First-principles data

Crystal  Space group  Case  Functional  Remark  Result  observed
cubic perovskite BaMoO3  Pm-3m  Se substituting for Mo, 25% Se  DFT-LDA  doubtful: the average over energy may be far from the value at the Fermi level itself, and can even change the other way  density of electronic states g(E) within roughly 0.4 eV on either side of the Fermi level 0.339 states/eV per atom  -
Ti2Ag  #139  Li replacing Ag (Li_Ag), 1 out of 9  r2SCAN+SOC  doubtful: it includes the strain energy of another functional's geometry  ΔE_sub 0.47 eV  -
VCrIr6  #187  neutral vanadium-on-Ir antisite defect (site 1 of 2), 24-atom simulation cell, with respect to the elemental phases  MACE-MPA-0 (machine-learned potential)  -  formation enthalpy -0.56 eV  -
IrCo2NiGa4  R-3m  (11-20) surface, 6.2 Å film  HSE06 hybrid DFT  doubtful  work function Φ 4.66 eV  -
PbGeI4  #12  -  rVV10  -  ΔHf -0.85 eV per atom  -
Hf3Fe8Sn  #8  Cu replacing Fe (Cu_Fe) (site 2 of 4), 1 out of 24  r2SCAN meta-GGA  doubtful: it includes the strain energy of another functional's geometry  ΔE_sub 0.84 eV  -
Sr3HfNb2O9  #123  neutral Sr vacancy (V_Sr) (site 2 of 2), 30-atom simulation cell, with respect to the elemental phases  r2SCAN meta-GGA  -  formation enthalpy 2.66 eV  -
Mg3ZnO4  #12  neutral O vacancy (V_O) (site 3 of 4), cell size N_atoms = 32  HSE06 hybrid DFT  -  calculated maximum bandgap in the neighbourhood of the Fermi energy 2.102 eV; calculated HOMO-LUMO energy gap ΔEHL 2.102 eV  -
Sc3InN4  Pm-3m  C substituting for N (next to 6 Sc), 6.25% C  HSE06 hybrid DFT  -  calculated maximum bandgap in the neighbourhood of the Fermi energy 1.366 eV; calculated HOMO-LUMO energy gap ΔEHL 0.000 eV  -
Ba2SnGe  #11  neutral Ba vacancy (V_Ba) (next to 8 Ba, 3 Ge and 4 Sn), cell size N_atoms = 32  r2SCAN meta-GGA  -  density of electronic states g(E) within roughly 0.4 eV on either side of the Fermi level 0.317 states/eV per atom  -
NbSnPb  #9  -  r2SCAN meta-GGA  -  ΔHf -0.01 eV per atom  -
Ba2ZrTiO6  #99  neutral Zr self-interstitial (Zr_i), cell size N_atoms = 30  EV93  -  calculated maximum bandgap in the neighbourhood of the Fermi energy 1.839 eV; calculated HOMO-LUMO energy gap ΔEHL 0.143 eV  undoped Ba2ZrTiO6 (alloy, Pm-3m): band gap = 3.3 eV (diffuse reflectance)
Ti5NbRu6  #71  -  PET-MAD-S 1.6 (machine-learned potential)  -  lowest q = 0 optical phonon frequency ν_opt (minus sign if imaginary) 126.2 cm⁻¹  -
Cd3Zn5S5Se3  #8  Br replacing Se (Br_Se) (next to 2 Cd and 2 Zn), 1 out of 6  N12  doubtful: it includes the strain energy of another functional's geometry  ΔE_sub 1.29 eV  -
Hf3TiNb2CoSb2  Amm2  -  HSE06 hybrid DFT  -  calculated Eg 0.00 eV  -
Ga7P3AsSb3  #8  -  r2SCAN meta-GGA  -  a-axis lattice constant 7.079 angstrom; unit cell dimension b 4.087 angstrom; c-axis lattice parameter 23.52 angstrom  -
Ba2AuO2F  #166  -  r2SCAN meta-GGA  -  C44 12.45 GPa; Poisson's ratio (Voigt–Reuss–Hill average) 0.386; longitudinal sound velocity vl (polycrystalline) 3.079 km s⁻¹; polycrystalline shear wave velocity 1.326 km s⁻¹; θD from elastic constants 158.5 K  -
M-type TbTaO4  -  -  HSE06 hybrid DFT  -  calculated Eg 4.56 eV  band gap = 4.0 eV (optical transmittance)
MgScPt  #189  (10-10) facet, thickness t = 6.1 Å  DFT (PBEsol)  -  surface energy per unit area 1.38 J/m²  -
HgGeSe  #11  (010) facet, thickness t = 9.9 Å  r2SCAN meta-GGA  -  surface energy per unit area 0.24 J/m²  -
Ag5SnSe6  C2/m  neutral Se-on-Ag antisite (site 2 of 3), 36-atom cell  r2SCAN+rVV10  -  density of electronic states g(E) within roughly 0.4 eV on either side of the Fermi level 0.374 states/eV per atom  -
Cs2InBr5  #123  -  HSE06 hybrid DFT  -  bulk elastic modulus 9 GPa  -
MgCd2HgTe4  -  (11-20) film, ≈9 Å thick, Te → S substitution at the outermost Te sites  HSE06 hybrid DFT  -  calculated Eg 1.74 eV  -
BaPt2Al2  #129  -  HSE06 hybrid DFT  -  calculated Eg 0.00 eV  -